Formula & Symmetry & Case & measured & Method & Remark & Volume [Å³/atom] \\
\hline
Sc2SbAsO6 & R3m & - & - & DFT (r2SCAN) & - & 14.7 \\
YVO4 & P4/nbm & - & YVO4 (I41/amd): volume = 13.28 Å³/atom (diffraction) & DFT (r2SCAN) & - & 11.7 \\
BaMgAg2Ga & Imm2 & - & - & hybrid DFT (HSE06) & doubtful: it relaxed to a cell whose proportions differ from the given one's by over 8% & 25.6 \\
InZn2 & R-3m & - & - & hybrid DFT (HSE06) & - & 21.4 \\
inverse Heusler Fe2NiGa & - & - & Fe2NiGa (Fm-3m): volume = 12.07 Å³/atom (diffraction) & r²SCAN+rVV10 & - & 11.6 \\
In3Ga3Se2STe3 & P1 & - & - & HSE06+D3 & - & 30.0 \\
Cu4Ni2Sn3Sb3 & R32 & - & - & DFT (r2SCAN) & - & 18.2 \\
SbSeCl & P63mc & - & - & rev-vdW-DF2 & - & 28.3 \\
MgTa2O6 & P42/mnm & -1.6% uniaxial strain along [110] & unstrained MgTa2O6 (P42/mnm): volume = 11.38 Å³/atom (diffraction) & DFT (r2SCAN) & - & 11.3 \\
GaAl4N5 & I4/m & - & - & DFT (r2SCAN) & - & 8.5 \\
HfCr2 & Fd-3m & - & - & HISS & - & 14.3 \\
MgS2 & Pa-3 & - & - & BLYP & - & 20.1 \\